Simulation summary

GGA-PBE gives AgInS2 (space group I-42d) (on the lattice of AgInSe2) an average nearest-neighbor distance ⟨dNN⟩ of 2.627 Å and a ⟨d⟩ from the S site to its 4 NNs of 2.662 Å.
GGA-PBEsol predicts that Zn2MgO3 (space group I-4m2) (under biaxial strain of +1.2% in the (001) plane) has an a of 3.277 Å, a unit cell dimension c of 13.25 Å, a volumetric mass density of 4.741 g/cm3, an average nearest-neighbor distance ⟨dNN⟩ of 1.974 Å, a minimum first-shell distance around Zn of 1.976 Å and a longest Zn–neighbour distance in the first coordination sphere of 1.979 Å.
GGA-PBEsol predicts that PbTaS2 (space group P6_3/mmc) (under biaxial strain of -0.8% in the (0001) plane) has a calculated band gap of 0.0 eV. In experiments on unstrained PbTaS2 (P63/mmc), the band gap is 0 eV (a metal, no gap).
PBE+D3(BJ) predicts that ZrPCl (space group P3m1) (biaxially strained by +1.6% in the (0001) plane, cell otherwise fixed) has an average nearest-neighbor distance ⟨dNN⟩ of 2.588 Å, a minimum first-shell distance around Zr of 2.515 Å and a longest Zr–neighbour distance in the first coordination sphere of 2.734 Å.
SevenNet-l3i5+D3(BJ) (machine-learned potential) predicts that rock-salt SrTe (space group Fm-3m) has a longitudinal wave velocity of the polycrystalline aggregate of 3.471 km s⁻¹, a vt (polycrystal) of 1.826 km s⁻¹ and a θD from the mean sound velocity of 183.6 K.
RPBE predicts that Sn3GeO8 (space group I-42m) (on the lattice of Zr3GeO8) has a calculated Eg^dir of 0.873 eV.
r²SCAN gives NbKO3 (space group Pm-3m) a volume per atom of 13 Å3/atom. Measurements on NbKO3 (P4mm) find a volume of 12.98 Å³/atom (diffraction).
GFN1-xTB (tight binding) predicts that rock-salt InP has a volume per atom of 20 Å3/atom. When InP (F-43m) is measured, the volume is 25.27 Å³/atom (diffraction).
GGA-PBEsol predicts that ZrSi2O6 (space group C222) has a volume per atom of 17 Å3/atom.
r²SCAN gives InSc4N5 (space group R-3m) (-1.5% strain applied along the [11-20] axis) (remark: doubtful) a CBM effective mass of 0.40 mₑ.
LDA predicts that MoTiSe2S2 (space group P-6m2) (biaxially strained by -3% in the (0001) plane, cell otherwise fixed) has an electronic DOS in a window of about ±0.2 eV centered on the Fermi energy of 0.307 states/eV per atom.
rev-vdW-DF2 predicts that GeBiSb3S7 (space group P3m1) has a CBM effective mass of 0.23 mₑ.
GGA-PBE gives CuVO4 (space group Imma) (+3% [001] uniaxial strain, lateral dimensions fixed) an E_strain of 0.164 meV per atom and a uniaxial stress (+ tensile, − compressive) of 0.572 GPa.
GW (G0W0@PBE) predicts that In2S3 (space group R-3m) has a calculated Eg^dir of 1.593 eV. As measured, In2S3 (β, tetragonal, spinel type, I41/amd) has a smallest direct gap of 2.03 eV.
PET-MAD-S 1.6 (machine-learned potential) gives Mo2HfN3 (space group C2/m) (C2/m site ordering, fraction of unlike pairs = 50%) a ΔHf of -0.9 eV atom⁻¹.
LDA predicts that GaScN2 (space group R-3m) (remark: doubtful: it includes the strain energy of another functional's geometry) has an E − E(P3m1 ordering) of 7.479 meV per atom.